Simulation summary

Calculations on In4AlPAs4 (Cm) (-1% biaxial strain in the (010) plane) with PET-OMAD-S (machine-learned potential) yield a cell volume per atom of 26.1 Å3/atom.
With PBE+D3(BJ), we obtain for Sb2SSeTe (R3m) a cell volume per atom of 26.8 Å3/atom.
With r²SCAN+rVV10, we obtain for VTaSc<sub>2</sub>O<sub>8</sub> (I-4) (under biaxial strain of +3% in the (001) plane) a cell volume per atom of 11.0 Å3/atom.
Calculations on L12 Pd<sub>3</sub>La with PBE yield a cell volume per atom of 19.0 Å3/atom. Measurements on it find a volume of 18.89 Å³/atom (diffraction).
Calculations on ZrSi2O6 (C222) (at 1.5 GPa) with PET-OMat-S+D3(BJ) (machine-learned potential) yield a cell volume per atom of 16.9 Å3/atom.
Calculations on cadmium tin nitride (R3m) with PBE+D3(BJ) yield a cell volume per atom of 16.0 Å3/atom.
Calculations on Pb<sub>3</sub>S<sub>2</sub>Se (I4/mmm) (under biaxial strain of -0.5% in the (001) plane) with PET-OMat-S (machine-learned potential) yield a cell volume per atom of 27.9 Å3/atom.
Calculations on 2H-lead(II) iodide (P-3m1) (under biaxial strain of -2.25% in the (0001) plane) with r²SCAN+D3(BJ) yield a cell volume per atom of 41.9 Å3/atom. Experimentally, unstrained PbI2 (P-3m1) has a volume of 41.79 Å³/atom (diffraction).
With PBE+U, we obtain for Sr4LaV5O15 (C2/m) a cell volume per atom of 12.1 Å3/atom.
Calculations on Al<sub>2</sub>WMn (P4/mmm) with PET-OMat-S (machine-learned potential) yield a cell volume per atom of 14.5 Å3/atom.
With LDA, we obtain for gallium antimonide-I a cell volume per atom of 27.6 Å3/atom.
Calculations on GaScO3 (R3c) (-0.8% uniaxial strain along [11-20]) with PBE yield a cell volume per atom of 11.0 Å3/atom.